Within PET-OMAD-S (machine-learned potential), GaO [I4/mmm] is found to have a cell volume per atom of 13.8 A^3/atom.

Within r2SCAN, tetragonal Sn2ZnMgAs4 [I-4, tetragonal] ((100) plane strained biaxially by +1%) is found to have a cell volume per atom of 26.7 A^3/atom.

Within LAK, tetragonal ordered PdIn0.5Al0.5 [P4/mmm, tetragonal] is found to have a cell volume per atom of 16.8 A^3/atom.

monoclinic Al3GaN3As [Pm, monoclinic] was studied in LDA, where its cell volume per atom equals 12.8 A^3/atom.

Within SCAN+rVV10, rhombohedral Al2NP [R3m, rhombohedral] is found to have a cell volume per atom of 14.9 A^3/atom.

Within LDA, CaY2SnO6 [R3] (+4.5% biaxial strain in the (10-10) plane) is found to have a cell volume per atom of 14.2 A^3/atom.

tetragonal AgHf5 [P4/mmm, tetragonal] was studied in HSE06, where its cell volume per atom equals 21.9 A^3/atom.

tetragonal CdCaCs2P2 [P-4m2, tetragonal] was studied in PBEsol, where its cell volume per atom equals 30.5 A^3/atom.

Within LDA, Sb3Ga2PAs4 [Imm2] is found to have a cell volume per atom of 26.3 A^3/atom.

Within optB88-vdW, hexagonal Al3Ag2Ba [P6/mmm, hexagonal] is found to have a cell volume per atom of 21.8 A^3/atom.

Within MACE-MPA-0 (machine-learned potential), ZrTiO2 [P321] is found to have a cell volume per atom of 11.8 A^3/atom.

Within PBEsol+D3, CsKSn2O3 [C2] is found to have a cell volume per atom of 22.5 A^3/atom.

Within SevenNet-0 (machine-learned potential), rhombohedral barium lead oxide (BaPbO3) [R-3, rhombohedral] is found to have a cell volume per atom of 18.2 A^3/atom. When BaPbO3 (C2/m) is measured, the volume is 15.47 Å³/atom (diffraction).

tetragonal ZrIn2MgN4 [I-42m, tetragonal] was studied in HSE06, where its cell volume per atom equals 14.8 A^3/atom.

Within PBEsol, zinc blende cadmium(II) sulfide [F-43m, cubic] ((111) plane strained biaxially by +1%) is found to have a cell volume per atom of 25.1 A^3/atom. Experiment gives unstrained CdS (F-43m) a volume of 24.81 Å³/atom (diffraction).

trigonal TiHf2S2Se4 [P-3m1, trigonal] was studied in rVV10, where its cell volume per atom equals 23.6 A^3/atom.